Simulation summary

PBEsol predicts that cadmium germanium phosphide (space group P-4m2) has a volume of 22.2 Å³/atom. Measurements on CdGeP2 (I-42d) find a volume of 22.15 Å³/atom (diffraction).
HSE06+D3 predicts that C2HgN2Se2 (space group C2/m) (under an applied pressure of 0.5 GPa) has a volume of 21.9 Å³/atom.